Calculated properties

Task: estimate the AM05 result for Fe9CoPd2 (P4/mmm) ((001) in-plane biaxial strain of +1.5%).
Answer: magnetic moment 2.2 μB/atom

Task: estimate the PBEsol+D3(BJ) result for PbHg3SeTe3 (P4/mmm) (remark: doubtful: it includes the strain energy of another functional's geometry).
Answer: formation energy -0.1 eV/atom

Q: What does WC give for ordered PdSi0.25Ge0.75 (I4mm) (-0.8% axial strain in the [100] direction)?
A: The volume is 15 Å³/atom.

Task: estimate the SevenNet-0 (machine-learned potential) result for Ag3Br2I (P-6m2).
Answer: lowest optical phonon at the zone centre (negative if imaginary) -30.62 cm⁻¹

Q: What does GGA-PBEsol give for Mg2AsO5 (Pnnm) (under uniaxial strain of -3% in the [010] direction, other dimensions fixed)?
A: The mean distance to the nearest neighbour is 1.804 Å, the shortest distance from As to its first shell of neighbours is 1.708 Å and the longest distance from As to its first shell of neighbours is 1.708 Å.

Task: estimate the GGA-PBE result for ordered PbHf0.5Zr0.5O3 (P4/mmm).
Answer: theoretical smallest direct gap 2.425 eV

Q: What does SevenNet-0 (machine-learned potential) give for RuCoNiSi6 (P3m1) (P = 10 GPa)?
A: The volume is 13 Å³/atom.

Q: What does GGA-PBEsol give for a 2D slab of IrRuCl6?
A: The density of states within about 0.2 eV of the Fermi level is 0.869 states/eV per atom, the spin polarisation near the Fermi level is -92.25 % and the largest spin moment on one atom is 0.639 μB.

In the lab, Li8PbO6 (R-3) at ambient pressure shows a volume of 9.24 Å³/atom (diffraction).
Task: estimate the r²SCAN result for Li8PbO6 (R-3) (at 2.5 GPa).
Answer: volume 9 Å³/atom

Task: estimate the GGA-PBE result for Sc6Y2CN (Fm-3m) (remark: without LO-TO splitting).
Answer: highest zone-center phonon 299 cm-1

Q: What does GGA-PBE give for ordered KBeAs0.5P0.5 (P-6m2) (remark: doubtful; without LO-TO splitting)?
A: The highest zone-center phonon is 432 cm-1.

Task: estimate the GGA-PBEsol result for CuNbO3 (R-3c) (P = 6 GPa).
Answer: highest zone-centre vibration of the computed cell 811.2 cm⁻¹

Task: estimate the GGA-PBEsol result for ordered Al0.75In0.25N (Pmmm).
Answer: theoretical smallest direct gap 3.111 eV

Q: What does TPSS give for rocksalt europium(II) sulfide (+0.8% axial strain in the [111] direction)?
A: The mean Fermi velocity is 1.403 10⁵ m/s and the largest spin moment on one atom is 6.404 μB.

Q: What does GGA-PBE give for Ga2AlP3 (I-4m2) (P = 2 GPa)?
A: The volume is 20 Å³/atom.

Q: What does GGA-PBEsol give for Zn2HgTe3 (I-4m2)?
A: The theoretical smallest direct gap is 0.390 eV.

Experimentally, YTaO4 (phase not stated) has a density of 7.5 g/cm³ (Nb-activated phosphor).
Task: estimate the GGA-PBE result for YTaO4 (yttrium tantalate) (Cmmm).
Answer: density 6.829 g/cm³, mean distance to the nearest neighbour 2.039 Å, lattice constant a 6.963 Å, lattice constant b 7.198 Å, lattice constant c 3.239 Å and mean distance from the Y site to its 6 nearest neighbours 2.254 Å

Q: What does GGA-PBEsol give for Ba3Zr2Te7 (I4/mmm)?
A: The formation energy is -1.2 eV/atom.

Task: estimate the GGA-PBEsol result for LaAlH6 (R-3m) ((0001) in-plane biaxial strain of -0.5%) (remark: without LO-TO splitting).
Answer: highest zone-center phonon 1633 cm-1

Task: estimate the PBE+D3 result for AlSbO4 (aluminum antimonate) (P3_121) ((0001) in-plane biaxial strain of -1.5%).
Answer: energy relative to the unstrained cell 0.957 meV/atom and mean in-plane stress, positive in tension -0.731 GPa

Q: What does DFT-LDA give for Ga2PI (P3m1)?
A: The formation energy is -0.2 eV/atom.

Q: What does GGA-PBE give for HfTaC (P3m1)?
A: The lowest optical phonon at the zone centre (negative if imaginary) is 110.5 cm⁻¹.

Task: estimate the PET-OMat-S+D3(BJ) (machine-learned potential) result for ordered GaTe0.25Se0.5S0.25 (R3m).
Answer: bulk modulus 30 GPa

Q: What does SevenNet-0 (machine-learned potential) give for Ga6P4AsSb (Cm)?
A: The lowest optical phonon at the zone centre (negative if imaginary) is 50.52 cm⁻¹.

Task: estimate the rev-vdW-DF2 result for Hf3GeSn2 (P-6m2).
Answer: density of states within about 0.2 eV of the Fermi level 0.450 states/eV per atom

Task: estimate the rSCAN result for WV3Si2Ge2 (Pm).
Answer: density of states within about 0.2 eV of the Fermi level 0.598 states/eV per atom

Task: estimate the r²SCAN result for Al3NPSb (Cm) (+1% uniaxial strain along [100]).
Answer: volume 19 Å³/atom

Task: estimate the GGA-PBEsol result for ilmenite-type zinc metatitanate (under biaxial strain of +2.4% in the (11-20) plane, other dimensions fixed).
Answer: mean distance to the nearest neighbour 1.912 Å, shortest distance from Ti to its first shell of neighbours 1.874 Å and longest distance from Ti to its first shell of neighbours 2.118 Å

Experiment gives SrHfO3 (Pnma) a band gap of 6.1 eV (film, spectroscopic ellipsometry).
Q: What does HSE06@PBE give for cubic SrHfO3 (Pm-3m)?
A: The theoretical smallest direct gap is 5.845 eV.

Task: estimate the DFT-LDA result for Cs2NaYCl6 (cesium sodium yttrium chloride) (Fm-3m) (with the lattice vectors of Cs2NaLaCl6).
Answer: theoretical band gap 4.9 eV

Q: What does HSE06@PBE give for ordered Mg0.25Cd0.25Zn0.5O (P1) (P1-ordered, unlike-pair fraction 47%)?
A: The theoretical band gap is 2.4 eV.

Q: What does SevenNet-l3i5 (machine-learned potential) give for SrLa2Cu2O6 (I4/mmm)?
A: The volume is 14 Å³/atom.